Calculated properties

Hf6MnZn5 (space group Immm)
functional: DFT-r2SCAN
atomic volume: 17.3 A^3/atom

Sc2VAsO8 (space group I-4m2)
functional: DFT-HSE06
atomic volume: 11.7 A^3/atom

CuSnSb (space group P3m1)
functional: SevenNet-l3i5 (machine-learned potential)
atomic volume: 25.0 A^3/atom

NbWS3Se (space group P2_1/m)
functional: r2SCAN+D3(BJ)
atomic volume: 19.4 A^3/atom

hexagonal uranium(V,VI) oxide
functional: MACE-MPA-0 (machine-learned potential)
atomic volume: 15.4 A^3/atom
experiment: U3O8 (C222): volume 15.08 Å³/atom (diffraction)

RbScTe2 (space group P63/mmc)
functional: DFT-PBEsol
atomic volume: 32.8 A^3/atom

Rb2ZnAsH (space group P2_1/m)
functional: r2SCAN+SOC
atomic volume: 28.5 A^3/atom

InTeS2 (space group R-3m)
functional: SevenNet-l3i5 (machine-learned potential)
atomic volume: 26.4 A^3/atom

SnGe3 (space group R-3)
functional: MACE-MPA-0 (machine-learned potential)
atomic volume: 24.2 A^3/atom

Cd4Mg3ZnS2Te6 (space group Cm)
functional: DFT-PBEsol
atomic volume: 30.3 A^3/atom

Ba2Sc2CuAgSe6 (space group Pm)
functional: DFT-r2SCAN
atomic volume: 25.7 A^3/atom

Ti3SnO8 (space group P2)
functional: SevenNet-0 (machine-learned potential)
atomic volume: 11.0 A^3/atom

RaI3Br (space group P1)
functional: PET-MAD-S 1.6 (machine-learned potential)
atomic volume: 43.3 A^3/atom

AtCl3 (space group Cmc2_1)
functional: PET-MAD-S 1.6+D3(BJ) (machine-learned potential)
atomic volume: 30.7 A^3/atom

La5TlSe2S2 (space group Cm)
functional: SOGGA
atomic volume: 27.1 A^3/atom

CuSbTe (space group Pnma)
functional: SOGGA
atomic volume: 27.3 A^3/atom